Computed values

| Formula | Space group | Method | Calculated lowest direct bandgap [eV] | measured |
|---|---|---|---|---|
| ZnBeAlF<sub>7</sub> (zinc beryllium aluminum fluoride) | P2<sub>1</sub>/m, no. 11 | r2SCAN | 6.80 | - |
| Sr<sub>3</sub>AlP<sub>3</sub> (strontium aluminum phosphide) | Cmce, no. 64 | HSE06 | 1.81 | - |
| CdI (cadmium iodide) | C2/m, no. 12 | r2SCAN+rVV10 | 2.44 | - |
| Na<sub>2</sub>HfS<sub>3</sub> (sodium hafnium sulfide) | C2/m, no. 12 | HSE06 | 3.17 | - |
| Cs<sub>3</sub>Hg<sub>2</sub>F<sub>7</sub> (cesium mercury fluoride) | I4/mmm, no. 139 | HSE06 | 4.73 | - |
| SbAsO<sub>4</sub> | P2<sub>1</sub>/m, no. 11 | HSE06 | 4.92 | - |
| rubidium iodate | R3m, no. 160 | HSE06 | 3.97 | optical gap = 4.0 eV (at an unstated temperature) |
| PaCBr | P4/nmm, no. 129 | HSE06 | 1.97 | - |
| aluminum oxychloride | Pmmn, no. 59 | HSE06 | 7.44 | - |
| LiTe<sub>2</sub>O<sub>4</sub>Cl | P4/mmm, no. 123 | HSE06 | 2.27 | - |
| LiAlAs<sub>2</sub>O<sub>7</sub> | C2, no. 5 | HSE06 | 5.65 | - |
| thorium nitride bromide | P4/nmm, no. 129 | HSE06 | 3.86 | - |
| (NO2)ClO4 | C2/c | HSE06 | 3.76 | - |
| Nb<sub>3</sub>Os<sub>2</sub>CuSn<sub>3</sub> intermetallic | Cc, no. 9 | HSE06 | 0.94 | - |
| NaAgO2 | C2/m | HSE06 | 2.66 | - |
| Ca<sub>2</sub>MgH<sub>6</sub> (calcium magnesium hydride) | I4/mmm, no. 139 | r2SCAN | 3.65 | - |